DFT results

Bi₂CuO₂I₃ (space group P2₁/m, monoclinic) by r2SCAN+rVV10 -> volume 25.7 Å3/atom
alpha-BiBO (space group C2, monoclinic) by hybrid DFT (HSE06) -> volume 11.8 Å3/atom [experiment: volume = 11.13 Å³/atom (diffraction)]
MnPO4 (space group P21/c) by r2SCAN+U+rVV10 -> volume 11.1 Å3/atom
Sc₃PS₂Br₂ (space group Immm, orthorhombic) by r2SCAN+rVV10 -> volume 23.4 Å3/atom
α-SnSe (space group Pnma) by DFT (r2SCAN) -> volume 28.3 Å3/atom [experiment: SnSe (Fm-3m): volume = 27.27 Å³/atom (diffraction)]
CsTlHfO3 (space group Amm2) by hybrid DFT (HSE06) -> volume 20.4 Å3/atom
CdSb₂O₆ (space group P6₃/mcm, hexagonal) by DFT-PBEsol -> volume 13.2 Å3/atom
Na₂AuSb (space group Cmcm, orthorhombic) by DFT (r2SCAN) -> volume 25.7 Å3/atom [experiment: volume = 25.62 Å³/atom (diffraction)]